Calculated properties

Cu5Pd (C2/m, monoclinic), +1.6% biaxial strain in the (010) plane by PET-OMAD-S (machine-learned potential) -> mean atomic volume 12 Å^3/atom
carbon (R-3m, rhombohedral), started as R-3m (form 2) by rev-vdW-DF2 -> mean atomic volume 9 Å^3/atom [experimental value: C (Fd-3m): volume 5.67 Å³/atom (313 K, diffraction)]